DFT results

We ran r2SCAN+rVV10 on SrY2Te4 [P2/m] and found that its energy of formation is -1.77 eV per atom.
We ran DFT-PBE on GaTlSe2 [I4/mcm] and found that its energy of formation is -0.57 eV per atom.
When Fe2OCl4 [C2/m] is calculated with r2SCAN+rVV10, the energy of formation is -1.20 eV per atom.
We ran r2SCAN+U+rVV10 on Mn4F11 [P1] and found that its energy of formation is -2.75 eV per atom.
We ran DFT (r2SCAN) on Lu4O5I2 [R-3m] and found that its energy of formation is -3.24 eV per atom.
When TaFeO4 [P2/c] is calculated with r2SCAN+rVV10, the energy of formation is -2.49 eV per atom.
When cubic antiperovskite Ca3GeO is calculated with DFT-PBE, the energy of formation is -1.56 eV per atom.
When HfIBr2 [Pm] is calculated with HSEsol, the energy of formation is -1.33 eV per atom.
We ran r2SCAN+rVV10 on Zr2Te3I [Pm] and found that its energy of formation is -1.05 eV per atom.
When Ni7Zr2 [C2/m] is calculated with DFT (r2SCAN), the energy of formation is -0.40 eV per atom. As measured, it has a formation enthalpy of -365.4 kJ/mol (298 K, direct synthesis calorimetry).
We ran DFT (r2SCAN) on LaRhSn2 [Cmcm] and found that its energy of formation is -0.82 eV per atom.
When Au3LaS3 [P6322] (no spin) is calculated with r2SCAN+D4, the energy of formation is -0.79 eV per atom.
We ran DFT (r2SCAN) on GdAgSb2 [P4/nmm] and found that its energy of formation is -0.71 eV per atom.
When MnNaF5 [C2/m] is calculated with r2SCAN+U, the energy of formation is -2.69 eV per atom.
When ordered Rb1.5Na0.5PdH2 [P21/m] is calculated with DFT (r2SCAN), the energy of formation is -0.26 eV per atom.
When TaTlN2 [R-3m] is calculated with r2SCAN+rVV10, the energy of formation is -0.65 eV per atom.